First-principles data

Compound & Space group & System & Theory & Remark & Result & expt. \\
\hline
NaLa$_{2}$CsTe$_{4}$ & P2/m, no. 10 & - & AM05 & without LO-TO splitting & highest-frequency Γ mode without LO–TO splitting 147 1/cm & - \\
ilmenite-type CaSnO$_{3}$ & - & -3% [11-20] uniaxial strain & HSE06 hybrid DFT & - & atomic volume 13.2 Å3/atom & unstrained CaSnO3 (R-3): volume 13.29 Å³/atom (diffraction) \\
ScCd$_{2}$ & P6/mmm, no. 191 & - & r2SCAN meta-GGA & - & product of resistivity and electron mean free path in the ab plane 13.67 10⁻¹⁶ Ω m²; ρ × λ parallel to the c axis 7.076 10⁻¹⁶ Ω m² & - \\
Cu$_{2}$InAlSe$_{4}$ & I-4, no. 82 & - & rSCAN & - & atomic volume 23.1 Å3/atom & - \\
TiB$_{3}$N$_{4}$ & Pm, no. 6 & - & r2SCAN+SOC & doubtful: it includes the strain energy of another functional's geometry & E$_{f}$ -1.07 eV atom⁻¹ & - \\
Na$_{2}$AlInH$_{8}$ & Amm2, no. 38 & - & HSE06+BSE & - & exciton binding energy (lowest direct state) 0.831 eV; lowest bright exciton energy 5.072 eV; RI at 589 nm (incl. excitons) 1.961 & - \\
LaAgInGa$_{2}$ & Imm2, no. 44 & - & BLYP & - & E$_{f}$ -0.37 eV atom⁻¹ & - \\
Mg$_{2}$ZnSSeTe & C2, no. 5 & - & GGA-PBEsol & - & ε(0) 8.6 & - \\
Y$_{2}$O$_{3}$ & R-3c, no. 167 & - & HSE06 hybrid DFT & - & ω$_{max}$(Γ) of the simulation cell 589.9 1/cm & - \\
Ni$_{4}$AgSb & C2/m, no. 12 & - & HSE06 hybrid DFT & - & density of states within about 0.2 eV of the Fermi energy 0.461 states/eV per atom & - \\
TaTe$_{2}$H & R3m, no. 160 & - & MS-PBEl & doubtful & directionally averaged hole effective mass (harmonic mean) 0.401 m_e & - \\
Al4N3P & P-43m & at 8 GPa & revPBE0 & doubtful & calculated energy band gap 1.24 eV & - \\
NbTi$_{2}$InB & P4/mmm, no. 123 & - & HSE06 hybrid DFT & - & calculated energy band gap 0.00 eV & - \\
SrZn$_{2}$Ge$_{2}$ & P-3m1, no. 164 & - & GGA-PBEsol & - & E$_{f}$ -0.21 eV atom⁻¹ & - \\
In$_{4}$AlP$_{5}$ & R3m, no. 160 & - & BEEF-vdW & - & atomic volume 25.5 Å3/atom & - \\
YTi$_{2}$Al$_{4}$ & I4/mmm, no. 139 & - & LDA (VWN) & - & density of states within about 0.2 eV of the Fermi energy 1.054 states/eV per atom & - \\